DFT results

Formula; Space group; System; Method; Remark; Result; experimental value
MoW2O9; P-3m1, #164; -; PET-OMAD-S (machine-learned potential); doubtful: the cell and its end members may not have kept one structure; E_mix (ref. WO3 and MoO3, both Pm-3m) 1.303 meV/atom; -
BiSbSeTe2; -; ultrathin sheet; r²SCAN; -; hole conductivity effective mass (directional harmonic mean) 0.531 m_e; -
ordered Sn0.6Si0.4; R-3m, #166; -; PBEsol; -; "lattice parameter a 4.311 angstrom; cell length c 52.96 angstrom"; -
tetragonal HfO2; -; -; LDA; -; volume 10.6 Å3/atom; HfO2 (P21/c): volume 11.53 Å³/atom (diffraction)
(100) TiNiSi2 surface; Pmn21, #31; 3.8 Å slab; revPBE; -; WF 4.40 eV; -
marcasite-type RuAs2; -; Sn atom occupying an As lattice site, on 1 of 16 sublattice sites; PBE; doubtful: it includes the strain energy of another functional's geometry; substitutional energy 1.15 eV; -
GaP; -; slab model of the (11-20) surface, ≈8 Å thick, P → Sb substitution at the outermost P sites; HSE06@PBE; -; EA 3.46 eV; -
(110) rock-salt HfC surface; -; 6.6 Å slab; PET-OMat-S (machine-learned potential); -; surface energy per unit area 3.28 J m⁻²; HfC (phase not stated): mean surface energy 1.825 J/m² (1773 K, multiphase equilibrium)
(110) CoAgAl2 surface; P4/mmm, #123; 4.0 Å slab; LDA; doubtful: it includes the strain energy of another functional's geometry; surface energy per unit area 1.95 J m⁻²; -
AgCl; -; slab model of the (110) surface, around 10 Å in thickness; PBEsol; -; EA 4.67 eV; -
Pt; -; Zn substitutional, on 1 of 27 sublattice sites; PBEsol; -; substitutional energy -1.44 eV; -
defect chalcopyrite CdGa2Se4; -; neutral Ga vacancy defect (site 1 of 2), supercell size: 35 atoms; PBE+D3(BJ); -; "calculated widest DOS gap near the Fermi level EF 0.784 eV; calculated ε(lowest unoccupied) − ε(highest occupied) 0.000 eV"; undoped CdGa2Se4 (defect chalcopyrite, I-4): band gap 2.43 eV (298 K)
willemite-II Si3N4; -; -; PBEsol+D3(BJ); -; "calculated widest DOS gap near the Fermi level EF 3.860 eV; calculated ε(lowest unoccupied) − ε(highest occupied) 3.860 eV"; Si3N4 (amorphous): band gap 5.0 eV (298 K)
(010) PdNi3 surface; P21/m, #11; 3.6 Å slab; PBEsol; -; WF 5.13 eV; -
(100) Ni2GeNb surface; Pmmn, #59; 4.0 Å slab; PBE; -; "⟨dNN⟩ 2.440 angstrom; distance between the top and bottom atomic planes of the slab 2.335 angstrom; shortest nearest-neighbor distance 2.435 angstrom"; -
(11-20) NaCuCl2 surface; P3m1, #156; 6.1 Å slab; PBE; -; ionisation energy 4.82 eV; -